Calculated properties

Calculations on a slab model of the (111) surface of Au (thickness t ≈ 9 Å) with PBE yield a work function Φ of 5.0 eV.
With PBEsol, we obtain for the (010) facet of B19′ NiTi (8.0 Å slab) a work function Φ of 4.3 eV.
With PBE, we obtain for the (001) facet of AgZr₂ [I4/mmm] (6.1 Å slab) a work function Φ of 3.7 eV.
With PBE, we obtain for the (110) surface of CuAl3 [P4/mmm] (5.9 Å film) a work function Φ of 4.5 eV.
With PBEsol, we obtain for the (001) facet of orthorhombic PtSi [Pnma] (9.0 Å slab) a work function Φ of 4.9 eV. Measurements on PtSi (Pnma) find a work function of 5.4 eV (300 K).
Calculations on the (100) facet of Sr₂Ca₂SiGe [Pmn2₁] (4.9 Å slab) with LDA yield a work function Φ of 2.3 eV.
Calculations on a slab model of the (0001) surface of In (thickness ~8 Å, Ag replacing the outermost In atoms) with PBEsol yield a work function Φ of 4.3 eV.
Calculations on the (001) surface of eta-AuSn4 [Ccce] (13.0 Å film) with PBEsol yield a work function Φ of 4.3 eV.
With r2SCAN, we obtain for the (110) facet of HfNbC₂ [P4/mmm] (9.1 Å slab) a work function Φ of 3.5 eV.
With RPBE, we obtain for the (100) facet of HfCoNiSi₂ [I-4m2] (3.7 Å slab) a work function Φ of 4.1 eV.
With LDA, we obtain for a 2D slab of rhombohedral graphite (C) [R-3m] (3-layer slab) a work function Φ of 4.5 eV. In experiments on C (graphene, P63/mmc), the work function is 4.34 eV (monolayer, film).
With PBE, we obtain for a 2D slab of FeCl₂ [R-3m] (3-layer slab) a work function Φ of 5.4 eV.